First-principles data

Within r²SCAN+rVV10, the (101) face of VSe2I2 (space group C2/m) is found to have a surface energy per unit area of 0.2 J/m². The (24-1) face of Sc3SbS (space group C2/c) was studied in r²SCAN+rVV10, where its surface energy per unit area equals 1.1 J/m². KCaAsO4 (space group R-3) was studied in r²SCAN+rVV10, where its shear modulus of elasticity equals 23 GPa and its Young's modulus equals 60 GPa. potassium hexafluorohafnate (K2HfF6) (space group C2/c) was studied in DD-RSH-CAM with spin-orbit coupling, where its theoretical VBM–CBM gap equals 12.9 eV. hafnon (hafnium silicate) was studied in PBE0, where its theoretical VBM–CBM gap equals 8.0 eV. In the lab, HfSiO4 (amorphous) shows a band gap of 6.0 eV. Within HSE06, Na8Tl7Ni8InF48 (space group P312) is found to have a formation energy from the elements of -2.3 eV/atom. Within r²SCAN+rVV10, SnSeS (space group P21/c) is found to have a smallest vertical gap to the next band up among states near the conduction band edge of 0.49 eV, a minimum directional electron effective mass of 0.25 mₑ, an electron effective mass in the heaviest direction of 0.34 mₑ, an energy separation between the CBM and the opposite-spin conduction band edge of 0.00 eV, a splitting between the lowest and next conduction bands at the conduction band minimum of 0.59 eV and a smallest energy separation to the next band among states near the valence band maximum of 0.09 eV. chalcopyrite LiInSe2 (space group I-42d) was studied in r²SCAN+rVV10, where its mass density equals 4.50 g cm⁻³ and its crystal binding energy relative to isolated atoms equals 3.44 eV/atom. When LiInSe2 (orthorhombic, Pna21) is measured, the density is 4.47 g/cm³. Ba5CdTa36O96 (space group C2) was studied in r2SCAN, where its formation energy from the elements equals -3.1 eV/atom. Within r²SCAN+U, potassium iron(II) fluoride (KFeF3) (space group Cmmm) is found to have a net magnetic moment μ of 0.0 Bohr magnetons per atom. Within r2SCAN, NiRu3P2 (space group Pmc21) is found to have a theoretical VBM–CBM gap of 0.0 eV. The (110) surface of CaZrGeO5 (space group P-1) was studied in r2SCAN, where its VBM depth below vacuum equals 6.8 eV. Within r²SCAN+rVV10, NiSbS (space group P213) is found to have a cell volume per atom of 17 Å³ per atom. As measured, it has a volume of 17.41 Å³/atom (diffraction). Hf2Mn3Si (space group P63/mmc) was studied in r2SCAN, where its formation energy from the elements equals -0.4 eV/atom. aluminum antimonate (AlSbO4) (space group Pbcn) was studied in G0W0 with the Bethe-Salpeter equation (from r²SCAN), where its theoretical optical bandgap at the G0W0/BSE level equals 3.90 eV, its lowest direct exciton energy (G0W0+BSE) equals 3.90 eV and its theoretical exciton binding energy included in the optical gap equals 0.28 eV. Within r²SCAN+rVV10, the (100) face of Rb3GdBr6 (space group C2) (remark: perhaps lowered by a distortion) is found to have a surface energy per unit area of 0.2 J/m². AgFe(SeO3)2 (space group Pna21) was studied in r²SCAN+U, where its cell volume per atom equals 14 Å³ per atom. Experiment gives it a volume of 13.95 Å³/atom (diffraction). AgCu8Hg4Ge3Te8S8 (space group Imm2) was studied in r2SCAN, where its mass density equals 6.25 g cm⁻³, its energy above the lowest-energy combination of other phases equals 109 meV atom⁻¹, its crystal binding energy relative to isolated atoms equals 2.97 eV/atom and its DOS at the Fermi level equals 0.39 per eV per atom. Within r2SCAN, V_Cu^0 in BaCu2Te2 (space group Pnma) (Cu-rich) is found to have a formation energy of -0.3 eV. Mn2CrSbO6 (space group P21/c) was studied in r²SCAN+U, where its net magnetic moment μ equals 0.0 Bohr magnetons per atom. Within HSE06, Bi4O4Se3 (space group Amm2) is found to have a theoretical minimum direct energy gap of 1.60 eV, a bandgap calculated with spin–orbit coupling (SOC) of 0.66 eV, a mass density of 8.71 g cm⁻³ and an energy above the lowest-energy combination of other phases of 51 meV atom⁻¹. Within r²SCAN+rVV10, Ti4CoPd (space group P4/mmm) is found to have a shear modulus of elasticity of 70 GPa and a Young's modulus of 181 GPa. Within HSE06+D3, RbSbB2O6 (space group Pmn21) is found to have a theoretical VBM–CBM gap of 5.1 eV. The (100) surface of ZrTi7N8 (space group Fm-3m) was studied in the study of adsorption in HSE06+D4 (starting from r²SCAN's structures), where its adsorption energy E_ads of CO calculated using HSE06 with the D4 dispersion correction equals -0.83 eV.